r2SCAN+rVV10 run on CsRbCu2TiSnO6 (space group P21/m, #11) finished: density ρ = 4.66 g cm⁻³, ΔE vs. competing phases = 123 meV per atom, E_coh = 4.78 eV per atom
HSE06 run on In7Ga5O18 (space group P-62m) finished: theoretical min. direct gap = 3.22 eV, theoretical electronic band gap E_g with SOC included = 3.10 eV
the study of a defect (r2SCAN, against HSE06's band edges) run on Li4SiO4 (space group Cmcm, #63), O vacancy defect finished: O vacancy formation energy under O-poor conditions with the Fermi level at mid-gap = 1.28 eV
HSE06 run on Mg3Sn3Sb2I12 (space group P3m1, #156) finished: theoretical band gap E_g = 1.23 eV
r²SCAN run on K2Ti2O5 (space group Pbam, #55) finished: density ρ = 3.40 g cm⁻³, ΔE vs. competing phases = 53 meV per atom, E_coh = 5.67 eV per atom
r2SCAN+rVV10 run on Lu2HfSnS6 (space group C2/m), (001) surface finished: surface energy γ = 0.24 J m⁻²
PBEsol ΔSCF, scaled to measurement run on La3Sb5O12 (space group I-43m, #217) finished: estimated energy of the first Ce³⁺ 4f–5d absorption band = 2.99 eV
r²SCAN run on GdBi3O6 (space group P-4, #81) (remark: the magnetic order is undecided) finished: highest magnetic moment on any atom = 6.82 μ_B, magnetization = 0.00 T, magnetic energy difference ΔE = E_other − E_FM (lowest-energy other order) = 0.0 meV per magnetic atom
r²SCAN run on K2AuAs (space group Cmcm), elements: metals finished: ΔE for the lowest-energy site swap of two unlike atoms = 1.52 eV
r2SCANh run on δ-UO3 finished: mean atomic volume = 17.5 Å³/atom; vs experimental value: volume = 17.82 Å³/atom (diffraction)
r²SCAN run on Ir9Zn5GaSi3 (space group P4mm) finished: bulk elastic modulus = 246 GPa
r2SCAN+rVV10 run on Li2BeB4C4 (space group P21/m, #11) finished: density ρ = 2.27 g cm⁻³, ΔE vs. competing phases = 13 meV per atom, E_coh = 6.05 eV per atom
r2SCAN+rVV10 run on Ca3C18F2 (space group P3m1, #156) finished: theoretical band gap E_g = 0.00 eV
evGW0 from r2SCAN run on Ca3HfP2Se2 (space group R-3m) finished: minimum direct band gap (evGW0) = 1.84 eV
HSE06 run on Ca2Ge3O8 (space group C2/m, #12) finished: theoretical min. direct gap = 5.41 eV, theoretical electronic band gap E_g with SOC included = 5.09 eV, density ρ = 4.68 g cm⁻³, ΔE vs. competing phases = 16 meV per atom
r²SCAN run on Mg2In2O5 (space group Pbam), (110) surface (remark: may be polar) finished: surface energy γ = 1.84 J m⁻²
HSEsol run on KAgMgSnO4 (space group P21/c, #14) finished: magnetization M = 0.00 μB per atom
r²SCAN run on Li2Ga2TiGeO8(01-12) surface (space group R3, #146) (remark: may be polar) finished: surface energy γ = 1.32 J m⁻²
r²SCAN run on Ti15Sn4TcO40 (space group P-1, #2) finished: bulk elastic modulus = 200 GPa
r²SCAN run on CaTa2O6(111) surface (space group Pm-3, #200) finished: E_vac − E_VBM = 7.19 eV
r²SCAN run on Ti19Ge4N16 (space group R-3m, #166) finished: bulk elastic modulus = 238 GPa
r2SCAN+rVV10 run on KSr2Ta4Ru8Sn4 (space group P4/mmm, #123) finished: E_f = -0.41 eV per atom
r²SCAN run on CuZn14Al9V8N32 (space group P1, #1) finished: density ρ = 4.84 g cm⁻³, ΔE vs. competing phases = 20 meV per atom, E_coh = 4.74 eV per atom
r2SCAN, with faces that a learned potential relaxed and DFT didn't run on SrCoSi (space group P4/nmm, #129) finished: E_form of a 5 nm particle from MLFF-relaxed slabs not re-relaxed in DFT = -0.257 eV per atom